DFT results

Ir1 Mn1 Ni1 Pt1 in Pmmm, constrained to the VNiIrPt lattice by r²SCAN (remark: without LO-TO splitting) → ω$_{max}$(Γ) 252 cm⁻¹
Ag1 Hf2 Pd3 in P4mm by GGA-PBEsol → ρ(300 K) 9 μΩ·cm
Ag4 Ba3 Sr1 Te6 in Cm by OFR2 → volume 32 A^3/atom
Ge6 La2 Ni1 Rh1 in Amm2 by GGA-PBEsol → formation energy per atom -0.8 eV per atom
Bi1 Ti1 Zn1 in I4/mmm, +5.4% shear, axes [110] and [001] by GGA-PBEsol → calculated E$_{gap}$ 0.0 eV
Ba1 In2 Mg2 Na1 in P$\bar{3}$m1 by HSE → C$_{33}$ 42.64 GPa, C$_{44}$ 12.18 GPa, polycrystalline Poisson's ratio ν (Hill average) 0.254, v$_{L}$ (polycrystal) 3.519 km/s, aggregate shear-wave velocity V$_{S}$ 2.021 km/s, Debye temperature from elastic wave velocities 213.2 K
CuAu-type copper indium disulfide, (110) biaxial strain, ε = +3% by GGA-PBEsol → E$_{strain}$ 7.869 meV atom⁻¹, mean in-plane stress σ$_{∥}$ (positive = tensile) 2.014 GPa
bromine(I) chloride in Cmcm, under biaxial strain of +1% in the (100) plane, other dimensions fixed by r2SCAN+D3(BJ) (remark: doubtful: it relaxed to a cell whose proportions differ from the given one's by over 8%; without LO-TO splitting) → ω$_{max}$(Γ) 278 cm⁻¹
C3 Ca3 Se1 in P$\bar{6}$m2 by LDA → volume 18 A^3/atom
Ge2 Hf1 Pt4 Y1 in P$\bar{6}$m2 by MS2 → calculated E$_{gap}$ 0.0 eV
Cl3 F1 P1 Rb1 in P1 by GGA-PBEsol → calculated lowest direct bandgap 3.628 eV
Al1 Ca1 Pd1 Si2 in I$\bar{4}$m2 by r2SCAN+rVV10 → electronic DOS in a window of about ±0.2 eV centered on the Fermi energy 0.207 states/eV per atom
Al1 In1 Te2 in Cm by optB86b-vdW → electronic DOS in a window of about ±0.4 eV centered on the Fermi energy 0.242 states/eV per atom
Au3 Ba1 in R$\bar{3}$m by SOGGA11 → volume 28 A^3/atom
Fr2AgBiBr5Cl in I4mm by r2SCAN+D3(BJ)-ATM → electron effective mass 0.31 m_e
Ga1 Mn1 V1 in I4mm by LAK → electronic DOS in a window of about ±0.2 eV centered on the Fermi energy 0.910 states/eV per atom, mean Fermi speed 2.574 10⁵ m/s
Ir1 Mo1 Ta1 V1 in F$\bar{4}$3m by PET-OMat-S (machine-learned potential) → v$_{L}$ (polycrystal) 5.094 km/s, aggregate shear-wave velocity V$_{S}$ 2.582 km/s, Debye temperature from elastic wave velocities 346.5 K
Na1 Nb1 O2 in P6$_{3}$/mmc by GGA-PBEsol → volume 11 A^3/atom; vs experiment: volume 11.01 Å³/atom (diffraction)
Lu2 O7 Zr2 in C2/m by HSE06+BSE → index of refraction n at a wavelength of 589 nm accounting for electron-hole attraction 2.002
Au1 Ca1 La1 Zn1 in F$\bar{4}$3m by vdW-DF-cx → bulk modulus K 59 GPa
β-zirconium monosilicide, (010) biaxial strain, ε = +2% by LAK → electronic DOS in a window of about ±0.2 eV centered on the Fermi energy 0.291 states/eV per atom
Ti2MoPd in P4/mmm by GGA-PBEsol → ρ(300 K) 21 μΩ·cm
Ge1 P1 Ru2 Y1 in I4mm by vdW-DF → volume 18 A^3/atom
Be2Cd3Se5 in R3m by LAK (remark: doubtful: it includes the strain energy of another functional's geometry) → formation energy per atom -0.7 eV per atom